Computed values

Compound  Space group  Case  Functional  Remark  Calculated band gap [eV]  lab value
hexagonal gallium phosphide  -  (10-10) biaxial strain, ε = +1.6%  GW (G0W0 from PBE)  -  1.86  GaP (wurtzite, P63mc): band gap 2.13 eV (nanostructure, 4 K)
Pb2HfTiO6  Imm2  -  GW (G0W0 from PBE)  doubtful: the step to a band edge, which was taken from another method's bands, may not hold here  3.74  -